First-principles data

## Ti<sub>2</sub>RuFeO<sub>6</sub> (R3, rhombohedral), at p = 1.5 GPa
DFT-PBEsol results
lattice constant a: 4.769 Å
lattice constant c: 14.49 Å
density: 6.088 g/cm³
mean distance to the nearest neighbour: 1.930 Å
shortest distance from Ti to its first shell of neighbours: 1.924 Å
longest distance from Ti to its first shell of neighbours: 2.054 Å

## Ba<sub>2</sub>Ti<sub>2</sub>Fe<sub>2</sub>As<sub>4</sub>O (I4/mmm, tetragonal), +1.2% isotropic strain within the (001) plane
DFT-PBE results
remark: doubtful
lattice constant a: 4.083 Å
lattice constant c: 26.65 Å
density: 5.965 g/cm³
mean distance to the nearest neighbour: 2.519 Å
shortest distance from O to its first shell of neighbours: 2.041 Å
longest distance from O to its first shell of neighbours: 2.041 Å
measured: unstrained Ba2Ti2Fe2As4O (intergrowth of BaFe2As2 and BaTi2As2O, I4/mmm): a = 4.028, c = 27.344 Å

## orthorhombic dimolybdenum carbide
DFT-PBEsol results
lattice constant a: 4.705 Å
lattice constant b: 6.005 Å
lattice constant c: 5.172 Å
density: 9.268 g/cm³
mean distance to the nearest neighbour: 2.083 Å
measured: a = 4.737, b = 6.032, c = 5.202 Å (powder XRD, on the paper's own axes), density 9.18 g/cm³ (orthorhombic, 298 K)

## Pt<sub>2</sub>Ni<sub>2</sub>GeSi<sub>3</sub> (Pm, monoclinic), +1.6% isotropic strain within the (100) plane
DFT-PBE results
lattice constant a: 5.307 Å
lattice constant b: 3.588 Å
lattice constant c: 6.076 Å
density: 9.536 g/cm³
mean distance to the nearest neighbour: 2.381 Å
shortest distance from Ni to its first shell of neighbours: 2.326 Å

## CrNbF<sub>6</sub> (I4/mmm, tetragonal), +1.5% isotropic strain within the (001) plane
DFT (r2SCAN) results
lattice constant a: 5.738 Å
lattice constant c: 8.497 Å
density: 3.073 g/cm³
mean distance to the nearest neighbour: 1.976 Å
shortest distance from Nb to its first shell of neighbours: 1.912 Å
longest distance from Nb to its first shell of neighbours: 2.042 Å
measured: unstrained CrNbF6 (I4/mmm): a = 5.54, c = 8.453 Å (293 K, diffraction)

## K<sub>3</sub>ScCl<sub>6</sub> (Fm-3m, cubic)
DFT (r2SCAN) results
lattice constant a: 10.78 Å
density: 1.989 g/cm³
mean distance to the nearest neighbour: 2.789 Å

## wurtzite beryllium telluride
DFT-PBE results
lattice constant a: 3.993 Å
lattice constant c: 6.591 Å
density: 4.985 g/cm³
mean distance to the nearest neighbour: 2.451 Å
shortest distance from Te to its first shell of neighbours: 2.451 Å
longest distance from Te to its first shell of neighbours: 2.463 Å
measured: BeTe (F-43m): density 5.09 g/cm³

## Zn3P2O8 (C2/c), +1.6% uniaxial strain along [010]
DFT-PBE results
lattice constant a: 8.299 Å
lattice constant b: 5.754 Å
lattice constant c: 15.49 Å
density: 3.578 g/cm³
mean distance to the nearest neighbour: 1.637 Å
shortest distance from Zn to its first shell of neighbours: 1.921 Å
measured: Zn3P2O8 (C2/c): a = 8.14, b = 5.63, c = 15.04 Å (on the paper's own axes); unstrained Zn3P2O8 (monoclinic, C2/c): density 3.83 g/cm³

## InAlPAs (Pmm2, orthorhombic), -1.5% isotropic strain within the (001) plane
DFT-PBEsol results
lattice constant a: 4.007 Å
lattice constant b: 4.033 Å
lattice constant c: 5.865 Å
density: 4.339 g/cm³
mean distance to the nearest neighbour: 2.439 Å
shortest distance from P to its first shell of neighbours: 2.388 Å

## Sr<sub>2</sub>NbTiO<sub>6</sub> (P4/mmm, tetragonal), [001] axis strained uniaxially by +0.8%
DFT-PBE results
lattice constant a: 3.998 Å
lattice constant c: 8.080 Å
density: 5.297 g/cm³
mean distance to the nearest neighbour: 2.152 Å
shortest distance from O to its first shell of neighbours: 1.999 Å
longest distance from O to its first shell of neighbours: 2.026 Å

## Sc<sub>2</sub>In<sub>2</sub>Al<sub>3</sub>N<sub>7</sub> (Cm, monoclinic), -2.25% isotropic strain within the (001) plane
DFT-PBEsol results
lattice constant a: 9.452 Å
lattice constant b: 4.330 Å
lattice constant c: 7.038 Å
density: 5.822 g/cm³
mean distance to the nearest neighbour: 2.034 Å
shortest distance from In to its first shell of neighbours: 2.167 Å

## Bi<sub>2</sub>Sb<sub>2</sub>SeTe<sub>5</sub>, nanosheet, uniaxial strain ε<sub>xx</sub> = +0.75%, x ∥ shortest lattice vector
DFT-PBEsol results
lattice constant a: 4.273 Å
lattice constant b: 7.341 Å
mean distance to the nearest neighbour: 3.002 Å
height between the outermost atoms: 7.439 Å
shortest distance from Se to its first shell of neighbours: 3.036 Å
longest distance from Se to its first shell of neighbours: 3.096 Å

## ordered Ge<sub>0.75</sub>Sn<sub>0.25</sub> (P-3m1, trigonal), -1.6% isotropic strain within the (0001) plane
DFT-PBEsol results
lattice constant a: 4.095 Å
lattice constant c: 13.76 Å
density: 5.596 g/cm³
mean distance to the nearest neighbour: 2.489 Å
shortest distance from Sn to its first shell of neighbours: 2.570 Å
longest distance from Sn to its first shell of neighbours: 2.800 Å

## VNbO<sub>4</sub> (I4<sub>1</sub>md, tetragonal)
DFT-PBE results
lattice constant a: 6.689 Å
lattice constant c: 5.977 Å
density: 5.162 g/cm³
mean distance to the nearest neighbour: 1.966 Å

## VCoB<sub>2</sub> (I-4m2, tetragonal)
DFT-PBEsol results
lattice constant a: 2.956 Å
lattice constant c: 15.07 Å
density: 6.633 g/cm³
mean distance to the nearest neighbour: 1.958 Å
shortest distance from Co to its first shell of neighbours: 2.040 Å
longest distance from Co to its first shell of neighbours: 2.136 Å

## Tm<sub>12</sub>Fe<sub>3</sub>In<sub>2</sub> (I4/mmm, tetragonal)
DFT-PBE results
lattice constant a: 9.622 Å
lattice constant c: 9.291 Å

## SrIn<sub>2</sub>P<sub>2</sub> (P6<sub>3</sub>/mmc, hexagonal), [0001] axis strained uniaxially by -1.5%
DFT-PBEsol results
lattice constant a: 4.107 Å
lattice constant c: 17.48 Å
density: 4.932 g/cm³
mean distance to the nearest neighbour: 2.700 Å
shortest distance from Sr to its first shell of neighbours: 3.029 Å
longest distance from Sr to its first shell of neighbours: 3.029 Å
measured: unstrained SrIn2P2 (P63/mmc): a = 4.095, c = 17.812 Å (90 K, diffraction)

## YScSi<sub>2</sub>O<sub>7</sub> (C2, monoclinic), -2% isotropic strain within the (001) plane
DFT-PBE results
lattice constant a: 6.615 Å
lattice constant b: 8.600 Å
lattice constant c: 4.823 Å
density: 3.727 g/cm³
mean distance to the nearest neighbour: 1.733 Å
shortest distance from Si to its first shell of neighbours: 1.634 Å

## ZnSiS<sub>3</sub>, nanosheet
rev-vdW-DF2 results
lattice constant a: 3.478 Å
mean distance to the nearest neighbour: 2.311 Å
height between the outermost atoms: 5.971 Å

## magnesium sulfide (P6<sub>3</sub>mc, hexagonal)
DFT-PBEsol results
lattice constant a: 4.003 Å
lattice constant c: 26.02 Å
density: 2.074 g/cm³
mean distance to the nearest neighbour: 2.446 Å
shortest distance from Mg to its first shell of neighbours: 2.443 Å
longest distance from Mg to its first shell of neighbours: 2.451 Å
measured: MgS (NaCl type, Fm-3m): density 2.66 g/cm³

## Fe2CoNi2 (I4mm), -2.4% uniaxial strain along [001]
DFT-PBEsol results
lattice constant a: 2.450 Å
lattice constant c: 17.66 Å
density: 9.026 g/cm³
mean distance to the nearest neighbour: 2.435 Å
shortest distance from Co to its first shell of neighbours: 2.412 Å
longest distance from Co to its first shell of neighbours: 2.501 Å

## lanthanum yttrium oxide (P3m1, trigonal), [11-20] axis strained uniaxially by +1%
DFT-PBEsol results
lattice constant a: 3.768 Å
lattice constant c: 5.905 Å
density: 6.255 g/cm³
mean distance to the nearest neighbour: 2.304 Å
shortest distance from La to its first shell of neighbours: 2.323 Å
longest distance from La to its first shell of neighbours: 2.594 Å

## RuCo<sub>2</sub>NiSi<sub>4</sub> (R-3m, rhombohedral)
DFT-PBE results
lattice constant a: 4.005 Å
lattice constant c: 19.75 Å
density: 7.081 g/cm³
mean distance to the nearest neighbour: 2.420 Å
shortest distance from Si to its first shell of neighbours: 2.391 Å
longest distance from Si to its first shell of neighbours: 2.931 Å

## In<sub>2</sub>Ga<sub>3</sub>AlAs<sub>6</sub> (Cm, monoclinic)
DFT-PBEsol results
lattice constant a: 13.62 Å
lattice constant b: 4.103 Å
lattice constant c: 11.63 Å
density: 5.171 g/cm³
mean distance to the nearest neighbour: 2.477 Å
β of the conventional cell: 115.3 °

## tetradymite-type Sb<sub>2</sub>SeTe<sub>2</sub>
rev-vdW-DF2 results
lattice constant a: 4.228 Å
lattice constant c: 29.88 Å
density: 6.222 g/cm³
mean distance to the nearest neighbour: 3.011 Å
measured: a = 4.178, c = 29.896 Å (rhombohedral tetradymite, 300 K, hexagonal setting, powder XRD)

## TaVO<sub>5</sub> (P2<sub>1</sub>/m, monoclinic), at p = 6 GPa
DFT (r2SCAN) results
lattice constant a: 3.856 Å
lattice constant b: 3.686 Å
lattice constant c: 12.30 Å
density: 5.924 g/cm³
mean distance to the nearest neighbour: 1.796 Å
shortest distance from V to its first shell of neighbours: 1.600 Å

## CSiO<sub>4</sub> (I4<sub>1</sub>md, tetragonal), [110] axis strained uniaxially by -1.2%
DFT (r2SCAN) results
lattice constant a: 5.467 Å
lattice constant c: 7.579 Å
density: 3.053 g/cm³
mean distance to the nearest neighbour: 1.410 Å
shortest distance from C to its first shell of neighbours: 1.160 Å
longest distance from C to its first shell of neighbours: 1.160 Å

## dicobalt carbide (Pnnm, orthorhombic), +1.2% isotropic strain within the (001) plane
DFT-PBE results
lattice constant a: 4.411 Å
lattice constant b: 4.415 Å
lattice constant c: 2.843 Å
density: 7.790 g/cm³
mean distance to the nearest neighbour: 1.896 Å
shortest distance from C to its first shell of neighbours: 1.896 Å
measured: Co2C (Pnnm): a = 4.371, b = 4.447, c = 2.897 Å (diffraction, on the paper's own axes); unstrained Co2C (Pnnm): density 7.76 g/cm³

## TiReS<sub>3</sub>Se (P3m1, trigonal)
PBE+D3(BJ) results
lattice constant a: 3.293 Å
lattice constant c: 11.75 Å
density: 6.158 g/cm³
mean distance to the nearest neighbour: 2.422 Å
shortest distance from S to its first shell of neighbours: 2.395 Å
longest distance from S to its first shell of neighbours: 2.399 Å

## SrTmCrO<sub>4</sub> (P2<sub>1</sub>/c, monoclinic)
PBE+U results
lattice constant a: 8.493 Å
lattice constant b: 5.694 Å
lattice constant c: 7.820 Å
β of the conventional cell: 103.7 °

## Ti<sub>2</sub>CS<sub>2</sub> (I4/mmm, tetragonal)
r2SCAN+rVV10 results
lattice constant a: 4.050 Å
lattice constant c: 10.79 Å
density: 3.223 g/cm³
mean distance to the nearest neighbour: 2.231 Å
shortest distance from S to its first shell of neighbours: 2.539 Å
longest distance from S to its first shell of neighbours: 2.539 Å

## HfTa<sub>2</sub>Nb<sub>3</sub>C<sub>6</sub> (Cm, monoclinic), -3% isotropic strain within the (100) plane
DFT-PBEsol results
lattice constant a: 16.68 Å
lattice constant b: 3.065 Å
lattice constant c: 5.311 Å
density: 11.49 g/cm³
mean distance to the nearest neighbour: 2.195 Å
shortest distance from Ta to its first shell of neighbours: 2.185 Å